Sc10Ge3Te3 in P-62m, neutral Ge_{Te} center, 32-atom cell, μi = μi(pure element) | SevenNet-0 (machine-learned potential) | formation energy -0.09 eV
Nb7Ru in I4/mmm, (1 0 0) slab, 11.4 Å thick layer | DFT-HSE06 | WF 4.52 eV
Ta3Ge2 in P4/mbm, (1 0 0) slab, 13.6 Å thick layer | r2SCAN+SOC | DOS within ~0.2 eV of EF 0.450 states/eV per atom
AuCu3 in Pmmm, neutral V_{Au} center, 32-atom host supercell | DFT-PBEsol | DOS within ~0.4 eV of EF 0.302 states/eV per atom
CaAg2In in P63/mmc, (10-10) slab, 4.1 Å thick layer | WC | calculated bandgap 0.00 eV
Cs2BaThS4 in P2/m, neutral Cs vacancy (site 1 of 2), 32-atom cell | DFT-HSE06 (remark: doubtful) | total spin magnetic moment of the cell 1 μB
SrPt2CuSi2 in P-3m1 | r2SCAN+SOC (remark: doubtful: it includes the strain energy of another functional's geometry) | E_form -0.77 eV/atom
alpha-lithium azide | DFT-HSE06 | a-axis length 5.615 Å | length of lattice vector b 3.342 Å | c-axis length 4.908 Å | crystal density 1.843 g/cc | average nearest-neighbor distance ⟨dNN⟩ 1.422 Å | interaxial angle β in the conventional cell 106.8 deg; vs measured: a = 5.627, b = 3.319, c = 4.979 Å (on the paper's own axes), density = 1.83 g/cm³ (298 K)